First-principles data

Compound; Space group; Case; Method; Atomic volume [A^3/atom]; expt.
HfZrSi₂O₈; I4̄m2; -; SevenNet-0 (machine-learned potential); 11.2; -
4H-Ge; P63/mmc; +0.75% biaxial strain in the (0001) plane; CHGNet 0.3.0 (machine-learned potential); 23.9; unstrained Ge (Fd-3m): volume 22.64 Å³/atom (298 K, diffraction)
Zn₅Se₂Te₃; R3m; -2.4% biaxial strain in the (0001) plane; Stillinger-Weber (force field); 25.4; -
chalcopyrite copper aluminum disulfide; -; -1% uniaxial strain along [100]; SevenNet-l3i5 (machine-learned potential); 18.7; unstrained CuAlS2 (I-42d): volume 18.57 Å³/atom (diffraction)